According to HSE06, MgHg2ZnSe4 (R3m) has a calculated smallest direct gap of 0.910 eV. According to B1WC, CaAl2O4 (P2_1/m) (+2.4% [100] uniaxial strain) has a calculated smallest direct gap of 6.610 eV. At the HSEsol level, BaAgP (P6_3/mmc) shows a calculated smallest direct gap of 1.036 eV. According to HSE06, CsNa2BiBr6 (R3) (+2.4% biaxial strain in the (0001) plane) has a calculated smallest direct gap of 4.511 eV. According to EV93, RbNaCdSe2 (I-4m2) (lattice parameters set to RbNaCdS2 values) has a calculated smallest direct gap of 1.833 eV. At the GLLB-SC level, GaAl3N4 (C2/m) (under an applied pressure of 8 GPa) shows a calculated smallest direct gap of 6.032 eV. Experimentally, GaAl3N4 (alloy, P63mc) has a band gap of 5.2 eV (film, doped, 295 K, photoluminescence). At the DD-r²SCANH level, Na3InI2Cl4 (P-1) ((001) plane strained biaxially by +3%, remaining dimensions unchanged) shows a calculated smallest direct gap of 4.704 eV. At the r²SCAN level, Ca2SrWO6 (C2/m) shows a calculated smallest direct gap of 3.377 eV. According to GW (G₀W₀@HSE06), CsAlSe2 (C2/c) has a calculated smallest direct gap of 4.778 eV. According to WC, Pb3ZnSe4 (Amm2) has a calculated smallest direct gap of 0.399 eV. At the MS1 level, C40 CrSi2 (P6222) shows a calculated smallest direct gap of 1.025 eV. Measurements on it find a smallest direct gap of 0.67 eV (optical absorption). At the HSE06 level, Al5C3N (P6_3mc) (ε_biax = -1% in the (0001) plane) shows a calculated smallest direct gap of 2.570 eV. According to LDA, K2GaAlO4 (P2/m) has a calculated smallest direct gap of 4.142 eV. According to optB86b-vdW, Rb2CP2 (C2/m) has a calculated smallest direct gap of 1.748 eV. According to PBEsol, Ga4NAs2Sb (I-42m) (at 0.5 GPa) has a calculated smallest direct gap of 0.287 eV. According to DSH, P2O3 (Fdd2) has a calculated smallest direct gap of 7.422 eV. At the HISS level, B-Ta2O5 (under an applied pressure of 9 GPa) shows a calculated smallest direct gap of 5.846 eV. In experiments on Ta2O5 (Amm2) at ambient pressure, the band gap is 4.0 eV (powder, diffuse reflectance). According to LDA, Ba3HfTiSnO9 (P3m1) has a calculated smallest direct gap of 2.991 eV. At the PBEsol level, Lu2BiAsO8 (C2) (ε_biax = +1.2% in the (001) plane) (remark: doubtful: the cells may differ in a second way, such as a distortion that only some of them made, so their differences needn't come from the stated change) shows a calculated smallest direct gap of 1.321 eV. At the HSE06 level, ScAgSSe (R-3m) shows a calculated smallest direct gap of 2.463 eV and a hole mass (harmonic mean over directions) of 0.862 m_e. At the optB88-vdW level, scheelite-type BaWO4 (I41/a) (-1% biaxial strain in the (001) plane) shows a calculated smallest direct gap of 4.580 eV. At the DD-r²SCANH level, cubic ZnO2 (ε_biax = -0.5% in the (110) plane) shows a calculated smallest direct gap of 5.907 eV. At the HISS+SOC level, rock-salt RaSe (Fm-3m) shows a calculated smallest direct gap of 3.123 eV. According to HSE12s, K2NaLiSSe (Pmm2) has a calculated smallest direct gap of 3.512 eV.